{"formula": "RuPt", "sg": "P4/nmm", "xc": "rSCAN", "density of states N(E) averaged over approximately EF ± 0.2 eV [states/eV per atom]": 0.827, "average Fermi velocity [10⁵ m/s]": 5.585}
{"formula": "MgAgAs-type LuNiSb", "xc": "DFT (PBEsol)", "average volume per atom [Å3/atom]": 19.7, "measured": "volume 20.04 Å³/atom (diffraction)"}
{"formula": "In5AlSb6", "sg": "R3", "xc": "DFT (r2SCAN)", "formation energy per atom [eV per atom]": -0.24}
{"formula": "Ag2CdI4", "sg": "I-42m", "xc": "DFT (r2SCAN)", "static dielectric constant": 6.4}